SCAN predicts that In2GaAs2Sb [P3m1] has an electronic density of states near the Fermi level (within about 0.4 eV) of 0.083 states/eV per atom.

PET-OMat-S (machine-learned potential) gives D03 Fe3Ni (remark: doubtful: the cell and its end members may not have kept one structure) a mixing energy relative to Fe and Ni in the Im-3m structure of 12.28 meV/atom.

PET-MAD-S 1.6 (machine-learned potential) predicts that A15 SnV3 has a volume of 15.0 Å³ per atom. In the lab, it shows a volume of 14.99 Å³/atom (diffraction).

LDA gives Zr3GeSi2N8 [Pm] a ΔEf of -1.33 eV atom⁻¹.

PBE+D3(BJ) predicts that a 2D sheet of S4SnZr [P2/m, no. 10] (3-layer-thick film) has a mean NN distance of 2.554 angstrom, a thickness between the outermost atoms of 14.53 angstrom and an average spacing between neighboring layers of 5.787 angstrom.

PBE+D3(BJ) predicts that a neutral native N interstitial (N_i) in AlGaInN3 [P3m1, no. 156] (36-atom simulation cell, with respect to the elemental phases) (remark: doubtful: it includes the strain energy of another functional's geometry) has an E_form of 2.75 eV.

LDA gives a substitutional Y impurity at the Zr site (Y_Zr) (site 1 of 2) in GeO8SiZr2 [I-4, no. 82] (site fraction 1/4) (remark: doubtful) a total spin moment per cell of 0.001 μ_B and a maximum site-projected spin moment of 0.000 μ_B.

PBEsol gives the (0001) surface of EuMg2Bi2 [P-3m1] (15.3 Å film) a net magnetization of 1.40 μB/atom.

rev-vdW-DF2 predicts that the AgCaGeY(100) surface [C2/m, no. 12] (film thickness 11.0 Å) (remark: doubtful: it includes the strain energy of another functional's geometry) has a specific surface energy of 0.79 J/m2.

PBE predicts that YLuO3 [R3c] has a ΔEf of -3.62 eV atom⁻¹.

HSE06@PBE predicts that the LuNbO4(110) surface [I41/amd, no. 141] (film thickness 7.6 Å) has a calculated direct band gap of 5.623 eV.

HSEsol predicts that a (110) film of ZnO (about 9 Å thick, with Fe for the outermost Zn) has a maximum site-projected spin moment of 3.627 μ_B.

PBE+D3 predicts that the (11-20) surface of InAlZnO4 [R3m] (8.2 Å film) (remark: doubtful: it includes the strain energy of another functional's geometry) has a specific surface energy of 1.33 J/m2.

PBE gives a substitutional Zn impurity at the Al site (Zn_Al) in AlBN2 [P3m1, no. 156] (site fraction 1/9) (remark: doubtful: the moment doesn't fit the electron count, so bands are partly filled on this k-mesh) a total spin moment per cell of 0.778 μ_B and a maximum site-projected spin moment of 0.155 μ_B.

r2SCAN+D3(BJ) predicts that neutral S on the Mg site (S_Mg) (site 3 of 3) in Mg6S7Zn [R-3m, no. 166] (42-atom simulation cell, with respect to the elemental phases) (remark: doubtful: it includes the strain energy of another functional's geometry) has an E_form of 6.16 eV.

HSE06@PBE gives ordered Sn0.75Si0.25O2 [Pmmm, no. 47] a calculated VBM–CBM gap of 2.58 eV.

PBEsol gives a neutral Al-site vacancy (V_Al) (6-fold site) in Al2Mg3O6 [R3m, no. 160] (44-atom simulation cell, with respect to the elemental phases) an E_form of 10.81 eV.

rVV10 gives a 2D sheet of BiGeSbTe4 [R3m, no. 160] (2-layer-thick film) (remark: doubtful) an E_vac − EF of 4.37 eV.

PET-MAD-S 1.6 (machine-learned potential) gives the AsGa2N(11-20) surface [R3m, no. 160] (film thickness 5.4 Å) a specific surface energy of 0.50 J/m2.

r2SCAN gives the (001) surface of pyrite-type NiAs2 [Pa-3] (5.8 Å film) an E_vac − EF of 4.90 eV.

SevenNet-0+D3(BJ) (machine-learned potential) gives the (001) surface of MgSiO3 [C2/m] (11.1 Å film) a specific surface energy of 1.76 J/m2.

optB88-vdW predicts that HfSi4Ta [C2/m, no. 12] has a calculated VBM–CBM gap of 0.00 eV.

PBEsol predicts that the Ba2Bi3(010) surface [Immm, no. 71] (film thickness 7.8 Å) has a specific surface energy of 0.55 J/m2.

LDA (VWN) gives a sheet of BN [P-6m2] (3 layers) a calculated VBM–CBM gap of 4.24 eV. When BN (P-6m2) is measured, the optical gap is 5.83 eV (film, 1 layer, UV-vis absorption).

PBE predicts that the AlInS3(11-20) surface [R3c, no. 161] (film thickness 9.4 Å) has a calculated direct band gap of 1.362 eV.

PBE+D3(BJ) gives InS [P-6m2] (under +3% of biaxial strain in the (0001) plane) an a-axis lattice constant of 3.987 angstrom and a c lattice constant of 15.72 angstrom.

PBEsol gives the ordered Ga0.2Al0.8P(11-20) surface [R3m, no. 160] (film thickness 7.7 Å) an electron affinity of 4.44 eV.

PBE predicts that the AsGa3N2(100) surface [I-4m2, no. 119] (film thickness 7.0 Å) has a mean NN distance of 2.022 angstrom, a geometric slab thickness excluding atomic radii of 5.875 angstrom and a shortest interatomic distance d_min of 1.924 angstrom.

r2SCAN predicts that Al2CoNi [P21, no. 4] has a shortest interatomic distance d_min of 2.358 angstrom.

PBE gives the (001) surface of CuAl4 [I4/m] (5.9 Å film) (remark: doubtful: it includes the strain energy of another functional's geometry) a specific surface energy of 0.95 J/m2.

PBEsol gives a substitutional In impurity at the Si site (In_Si) in B20 CoSi (site fraction 1/16) a substitution energy of 2.79 eV.

optB88-vdW gives the HfN3TiZr(11-20) surface [P3m1, no. 156] (film thickness 6.3 Å) an E_vac − EF of 3.43 eV.